Simulation summary

| Crystal | Space group | System | experiment | Theory | Theoretical band gap [eV] |
|---|---|---|---|---|---|
| In2Al3As2Sb3 | R3m | -1.5% isotropic strain within the (0001) plane | - | r2SCANh | 1.14 |
| MgZn3Te4 | P-43m | +3% isotropic strain within the (110) plane | unstrained MgZn3Te4 (alloy, F-43m): band gap = 2.4 eV (UV-vis-NIR transmittance) | DFT-PBEsol | 0.96 |
| cadmium germanium phosphide chalcopyrite | - | [001] axis strained uniaxially by -0.5% | unstrained CdGeP2 (I-42d): band gap = 1.8 eV (0 K) | DFT-HSE06 | 1.67 |
| Ba2Zn3 | P-3m1 | - | - | DFT-PBEsol | 0.00 |
| SrClI | P4/nmm | constrained to the SrBrI lattice | - | DFT-PBEsol | 3.80 |
| MgZnO2 | P-4m2 | uniaxial strain ∥ [001]: +2%, transverse dimensions constant | MgZnO2 (alloy, P63mc): band gap = 4.5 eV (film) | BLYP | 1.92 |
| Al2O3 | P63/mmc | on the lattice of Ga2O3 | unstrained Al2O3 (R-3c): band gap = 8.8 eV | DFT-HSE06 | 5.03 |
| In4AsN2P | Cm | - | - | AM05 | 0.00 |
| RuPt2Li | P4/mmm | - | - | DFT-HSE06 | 0.00 |
| NaBaBi | P4/nmm | - | - | DFT (LDA) | 0.17 |
| Ba2Ta2O7 | Imma | - | - | r2SCAN+D3(BJ)-ATM | 3.49 |
| Mg3Zn4S7 | R3m | constrained to the Mg3Zn4Se7 lattice | - | DFT-HSE06 | 2.77 |